First-principles data

We ran r²SCAN+rVV10 on KPtIn3 in No. 129 and found that its magnetic moment is 0.00 μB per atom.

Experimentally, ScNbO4 (P2/c) has a band gap of 4.8 eV (monoclinic wolframite-type, powder, UV-vis diffuse reflectance). When wolframite-type ScNbO4 is calculated with HSE06, the computed band gap is 5.14 eV.

When Mn5Pt5Sb4 in No. 82 is calculated with r2SCAN, the density is 9.69 g/cm³, the energy above competing phases is 208 meV/atom, the cohesive energy is 4.33 eV/atom and the states at Fermi level is 0.41 per eV per atom.

We ran r2SCAN on zinc-blende CdTe and found that its magnetic moment is 0.00 μB per atom.

When ScGe4Te2 in P-3m1 is calculated with r2SCAN, the formation energy is -0.48 eV per atom.

We ran r2SCAN on ScZr2C3 in No. 12 and found that its magnetic moment is 0.00 μB per atom.

When the (100) surface of BaAgCuSiSe4 in I-4 is calculated with r2SCAN, the surface energy is 0.31 J/m².

We ran r2SCAN on ScPt6Bi2 in I4mm and found that its magnetic moment is 0.00 μB per atom.

When LaYTiO5 in No. 11 is calculated with HSE06, the computed least direct gap is 5.28 eV.

When LiBiCuSbS4 in No. 31 is calculated with r²SCAN+D4, the bulk modulus is 47 GPa.

We ran r2SCAN on the CoPdPt2 (0001) surface in No. 160 (slab: large) and found that its adsorption energy of H2O by r2SCAN is -0.34 eV.

We ran r2SCAN on Na5TlO4 in No. 61 and found that its volume is 15.4 Å³ per atom.

When ordered Cd0.5Zn0.5GeO3 in No. 148 is calculated with r2SCAN, the density is 6.57 g/cm³, the energy above competing phases is 20 meV/atom and the cohesive energy is 4.42 eV/atom.

We ran r2SCAN on the neutral N vacancy in Zr4In2N in No. 141 and found that its change of the net moment by a vacancy is 0.00 μB.

We ran r²SCAN+rVV10 on the Ag2Te2S (001) surface in No. 12 and found that its work function is 5.07 eV.

We ran r2SCAN on Mn5GaB2 in No. 140 and found that its largest atomic moment is 2.72 μB, its magnetisation is 1.39 T, its size of the spin polarisation at Fermi level is 6 % and its lead of parallel spins over the best other order is 37 meV per magnetic atom.

When ordered Cu3PSe2.5S1.5 in No. 6 is calculated with r2SCAN, the bulk modulus is 77 GPa.

When Ag16Cd7Mn2Sn7Te24S6I2 in No. 8 is calculated with r²SCAN+rVV10 (remark: the magnetic order is undecided), the largest atomic moment is 4.35 μB and the lead of parallel spins over the best other order is -1 meV per magnetic atom.

We ran r2SCAN on LiV7O16 in No. 6 and found that its density is 3.80 g/cm³, its energy above competing phases is 38 meV/atom, its cohesive energy is 5.87 eV/atom and its states at Fermi level is 0.16 per eV per atom.

We ran r2SCAN on ThTcCoSi2 in No. 66 and found that its formation energy is -0.73 eV per atom.

When NbMoO4 in P21 is calculated with r2SCAN, the density is 6.14 g/cm³, the energy above competing phases is 32 meV/atom and the cohesive energy is 6.35 eV/atom.

We ran r²SCAN+rVV10 on Cs2La2S3 in No. 187 (remark: the magnetic order is undecided) and found that its magnetic moment is 0.08 μB per atom.

We ran r2SCAN on LiVW3S8 in P63/mmc and found that its shear modulus is 36 GPa and its Young's modulus is 88 GPa.

We ran r²SCAN+rVV10 on Ag2Nb3O7F3 in No. 9 and found that its volume is 13.4 Å³ per atom.

When the LiCuZn4Al2O8 (320) surface in No. 6 is calculated with r2SCAN, the surface energy is 0.99 J/m².

We ran the study of a defect in DD-RSH-CAM (with r²SCAN+rVV10's lattice and size correction) on interstitial H in HgZn3Te4 in I-42m and found that its defect's donor level by DD-RSH-CAM, below the conduction-band bottom is 0.83 eV, its defect's acceptor level by DD-RSH-CAM, above the valence-band top is 1.24 eV, its defect's deepest level by DD-RSH-CAM, from the nearer band edge is 0.83 eV and its formation energy of interstitial H⁺ at the valence-band top, from H2 gas, by DD-RSH-CAM is 1.00 eV.

When the CaYNiGa2Si (001) surface in No. 119 (spin polarization neglected) is calculated with r2SCAN, the surface energy is 0.51 J/m².

When the Fe3Al2 (051) surface in No. 47 is calculated with r2SCAN, the surface energy is 1.84 J/m².

We ran r2SCAN on the (102) surface of chalcopyrite CuInS2 in I-42d (remark: on (102), next to In and S) and found that its barrier to splitting gaseous H2 in r2SCAN is 0.38 eV, its barrier to splitting adsorbed H2 in r2SCAN is 0.44 eV, its transition-state energy for splitting H2 in r2SCAN is 0.38 eV and its energy of H2's fragments side by side in r2SCAN is -0.33 eV.

When KSc3Zr2S6 in No. 164 is calculated with r2SCAN, the magnetic moment is 0.00 μB per atom.

We ran r²SCANh on β-Zn2V2O7 in C2/m and found that its magnetic moment is 0.00 μB per atom.

When Ga2SiTe in No. 122 is calculated with HSE06, the computed band gap is 1.42 eV.